DFT (r2SCAN) predicts that TiMoReS6 (titanium molybdenum rhenium sulfide) (No. 156) (external pressure of 1 GPa) has a net magnetization of 0.1 μB per atom.
TPSSh predicts that MgMnSe2 (magnesium manganese selenide) (No. 115) (external pressure of 1.5 GPa) has a net magnetization of 1.2 μB per atom.
DFT (PBEsol) predicts that intermetallic CoNiCu3 (No. 44) (external pressure of 10 GPa) has a net magnetization of 0.4 μB per atom.
hybrid DFT (HSE06) predicts that intermetallic TaCo (No. 221) (-3% equibiaxial strain in (001)) (remark: not the ground state) has a net magnetization of 0.9 μB per atom.
sX-LDA predicts that Sn2VSSe5 (P3m1) has a net magnetization of 0.2 μB per atom.
DFT (LDA) predicts that Ni4Sn (R-3m) has a net magnetization of 0.3 μB per atom.
TM predicts that La2MnZnAs2S2 (No. 115) has a net magnetization of 0.0 μB per atom.
PBEsol+SOC predicts that intermetallic VFeCoAu (No. 47) (remark: doubtful) has a net magnetization of 0.2 μB per atom.
hybrid DFT (HSE06) gives MnPt2Se6 (manganese platinum selenide) (No. 12) (opposite spins on successive (110) layers) a net magnetization of 0.0 μB per atom.
DFT (PBEsol) gives intermetallic Fe4Co4PtNi (No. 38) (uniaxially strained by -1.5% along [001]) a net magnetization of 1.7 μB per atom.
r2SCAN+rVV10 predicts that Ti2TaV3C4 (titanium tantalum vanadium carbide) (No. 164) (external pressure of 16 GPa) has a net magnetization of 0.2 μB per atom.
DFT (r2SCAN) gives intermetallic MnAu5 (No. 59) (+2.4% (100) biaxial strain, out-of-plane dimension fixed) a net magnetization of 0.7 μB per atom.
DFT (PBEsol) predicts that SrMoF6 (strontium molybdenum fluoride) (No. 148) has a net magnetization of 0.2 μB per atom.
DFT (PBEsol) predicts that intermetallic Y3VCo8 (No. 160) (remark: doubtful) has a net magnetization of 0.4 μB per atom.
Experimentally, BiFeO3 (perovskite) has a saturation moment per atom of 0.01 μB (in a saturating field, 5 K, weak ferromagnetism of canted antiferromagnet, epitaxial film, SQUID magnetometry). r2SCAN+rVV10 predicts that BiFeO3 (bismuth iron oxide) (No. 99) (uniaxially strained by -1.5% along [100]) has a net magnetization of 0.0 μB per atom.
DFT (PBEsol) gives intermetallic CoPt2Ni9 (No. 164) (+1% (0001) biaxial strain, out-of-plane dimension fixed) a net magnetization of 0.7 μB per atom.
MS-B86bl predicts that intermetallic Mn2HgGa (No. 123) (lattice fixed to that of Mn2ZnGa) has a net magnetization of 1.3 μB per atom.
DFT (r2SCAN) predicts that RuFe2AlC (P4/mmm) (spins up-up-down) has a net magnetization of 0.3 μB per atom.
In experiments on NiTiO3 (R-3), the saturation moment per atom is 0.446 μB (in a saturating field, 1.5 K, pulsed-field magnetisation). mBEEF predicts that NiTiO3 (nickel titanium oxide) (No. 155) (remark: not the ground state) has a net magnetization of 0.4 μB per atom.
hybrid DFT (HSE06) predicts that intermetallic Ta5VCo10 (No. 71) (+3% equibiaxial strain in (001)) has a net magnetization of 0.6 μB per atom.
DFT (LDA) predicts that intermetallic Co2AuSn (No. 123) (-2% equibiaxial strain in (100)) has a net magnetization of 0.3 μB per atom.
DFT (r2SCAN) gives intermetallic GdScCu4 (No. 11) a net magnetization of 1.2 μB per atom.
hybrid DFT (HSE06) predicts that TiFeN (titanium iron nitride) (No. 129) (spin-parallel state) has a net magnetization of 0.9 μB per atom.
revTPSS gives Nd2FeCoO6 (neodymium iron cobalt oxide) (No. 123) (external pressure of 5 GPa) (remark: doubtful: the cells may be in different spin or electronic states, so their differences needn't come from the stated change) a net magnetization of 1.0 μB per atom.